Calculated properties

B2V3 (P4/mbm, tetragonal) by DFT-r2SCAN -> resistivity–mean free path product 14.1 10⁻¹⁶ Ω m², resistivity times electron mean free path along the axis where the product is smallest 10.7 10⁻¹⁶ Ω m², resistivity–mean free path product along the least favorable axis 16.7 10⁻¹⁶ Ω m², spin polarization of the current (negative for minority spin) 0.00 %
m-hafnium oxide, gap: HSE06, wavelength: 589, thickness: 500 by an independent-particle absorption spectrum (r2SCAN, shifted to HSE06's gap) -> calculated absorption onset offset E_onset − E_g 0.09 eV, refractive index at 589 nm 2.10, Δn(589 nm) 0.075 [experiment: HfO2 (monoclinic, P21/c): refractive index 2.01 (film, at 550 nm, spectroscopic ellipsometry)]
Ga2S2Te (I41md, tetragonal) by DFT-r2SCAN (remark: without LO-TO splitting) -> top zone-centre optical mode 384 cm⁻¹
STGS (P321, trigonal) by r2SCANh -> clamped-ion dielectric permittivity ε(∞) 3.12, frequency of the lowest-lying optic mode at the zone centre 64 cm⁻¹, max. Gamma-point phonon frequency (incl. LO/TO splitting) 1048 cm⁻¹
TaNb12Al3 (Pmmm), (122) surface by DFT-r2SCAN -> surface energy 2.32 J m-2
BeOZr3 (Cmcm, orthorhombic) by DFT-r2SCAN -> formation energy -1.27 eV/atom
AlCuSe4Zn2 (I-42m, tetragonal) by DFT-HSE06 -> a-axis lattice thermal conductivity at 300 K (BTE, HSE06) 7.47 W m-1 K-1, lattice thermal conductivity κ_b at 300 K from HSE06 BTE calculations 7.47 W m-1 K-1, component of the lattice thermal conductivity tensor along c at 300 K (DFT-HSE06, BTE) 8.13 W m-1 K-1, HSE06 BTE mean free path Λ_50 at 50% thermal conductivity accumulation at 300 K 140.5 nm, average isotopically pure lattice thermal conductivity at 300 K (BTE, HSE06) 7.81 W m-1 K-1, relative contribution of four-phonon processes to the scattering of heat-carrying modes at 300 K, from the Boltzmann transport equation with HSE06 14.1 %
Ba3CoO5 (P4/ncc, tetragonal), temperature: 300, grain: 50 by DFT-r2SCAN -> four-phonon contribution to the total scattering rate of heat-carrying phonons at 300 K (BTE, r2SCAN) 18.8 %, phonon mean free path at which the normalized cumulative κ_L reaches 0.5 (BTE with r2SCAN, T = 300 K) 8.7 nm, fraction of bulk lattice thermal conductivity retained at a grain size of 50 nm at 300 K (r2SCAN) 86 %
AgCuGaInTe4 (I-4, tetragonal), temperature: 300, mass of: Cu, mass: 107.9 by Boltzmann equation in r2SCAN, with Cu's mass set to 107.9 -> r2SCAN Boltzmann-transport lattice thermal conductivity κ_lat at 300 K, averaged over x, y and z, with the mass of one element artificially changed 3.35 W m-1 K-1, lattice thermal conductivity along the most conductive direction at 300 K (BTE, r2SCAN, atomic mass of one element changed) 3.43 W m-1 K-1, smallest principal component of the lattice thermal conductivity tensor at 300 K from the Boltzmann transport equation with r²SCAN and a modified mass for one element 3.20 W m-1 K-1, ratio of maximum to minimum directional lattice thermal conductivity at 300 K from the Boltzmann transport equation with r2SCAN and an altered atomic mass for one element 1.07, orientationally averaged lattice thermal conductivity κ_l at 300 K with monoisotopic elements and mass substitution on one species (Peierls–Boltzmann equation, r2SCAN) 3.37 W m-1 K-1, average phonon linewidth-to-frequency ratio at 300 K from the r2SCAN Boltzmann transport equation with the mass of one element modified 2.56 %
GeY2 (P-62m, hexagonal) by DFT-r2SCAN -> cell volume per atom 25.9 Å3/atom
MoO2Sc (C2/c, monoclinic) by Boltzmann equation in r2SCAN+U (remark: without scattering by spins) -> κ_L,max/κ_L,min at 300 K from the r²SCAN+U phonon BTE 1.38, r2SCAN+U BTE phonon thermal conductivity κ_ph in the direction of poorest heat conduction at 300 K 20.27 W m-1 K-1, average lattice thermal conductivity at 300 K from the Boltzmann transport equation with r2SCAN+U 23.16 W m-1 K-1
Ge2Se3 (R-3m, rhombohedral) by DFT-r2SCAN -> root-mean-square Fermi speed ⟨v_F²⟩^(1/2) 5.54 10⁵ m/s, ω_p,a 4.22 eV, ħω_p,b 4.22 eV, Drude plasma frequency for E ∥ c 3.37 eV, average in-plane plasma frequency (r2SCAN) 4.22 eV
Ba4OSb2 (I4mm, tetragonal) by r2SCAN+rVV10 -> K_0 37 GPa
Y2TeS2 (Immm) by DFT-r2SCAN -> maximum directional lattice thermal conductivity at 300 K from the Boltzmann transport equation with r2SCAN 6.08 W m-1 K-1
O8SnZr3 (P1, triclinic) by DFT-r2SCAN -> K_0 201 GPa
Ge2MgNiO6(010) surface (C2/c, monoclinic) by DFT-r2SCAN -> surface energy 1.04 J m-2
CoMn6Ru (Cmmm, orthorhombic) by DFT-r2SCAN -> mass per unit volume 7.55 g/cc, decomposition energy (negative if stable) 23 meV/atom, cohesive energy E_c 3.94 eV/atom, electronic density of states at the Fermi level N(E_F) 0.35 per eV per atom
Mg2ScSbO6 (R3) by Boltzmann equation in r2SCAN -> ratio of coherence conductivity κ_c to total lattice thermal conductivity κ_L at 300 K (BTE with the r2SCAN functional) 2.46 %, r2SCAN Boltzmann-transport lattice thermal conductivity anisotropy (highest/lowest direction) at 300 K 1.03, κ_lat along the lowest-conductivity axis (T = 300 K, r²SCAN) 11.76 W m-1 K-1, average frequency-normalised phonon linewidth at 300 K (Boltzmann transport, r2SCAN) 1.12 %, direction-averaged lattice contribution to the thermal conductivity at 300 K from Boltzmann transport theory at the r2SCAN level 11.99 W m-1 K-1
FeNi15Zn4 (P4/mmm, tetragonal) by DFT-r2SCAN -> K_0 195 GPa
HfMoV(121) surface (Imma, orthorhombic) by DFT-r2SCAN -> WF 3.86 eV
Cu2ZrAl (P4/mmm) by DFT-r2SCAN -> rigidity modulus 48 GPa, elastic modulus 126 GPa
Bi2S2Te (R-3m, rhombohedral) by Boltzmann equation in r2SCAN+rVV10 -> ratio of coherence conductivity κ_c to total lattice thermal conductivity κ_L at 300 K (BTE with the r2SCAN functional) 8.00 %, r2SCAN Boltzmann-transport lattice thermal conductivity anisotropy (highest/lowest direction) at 300 K 3.26, worst-direction phonon thermal conductivity k_ph at 300 K (Boltzmann transport, r2SCAN) 0.73 W m-1 K-1, average frequency-normalised phonon linewidth at 300 K (Boltzmann transport, r2SCAN) 4.50 %, direction-averaged lattice contribution to the thermal conductivity at 300 K from Boltzmann transport theory at the r2SCAN level 1.83 W m-1 K-1
ordered Mg0.2Hg0.8S (I-4m2, tetragonal) by r2SCAN+rVV10 -> cell volume per atom 24.9 Å3/atom
In4Mg7Pr3 (C2/m, monoclinic) by r2SCAN+rVV10 -> rigidity modulus 32 GPa, elastic modulus 79 GPa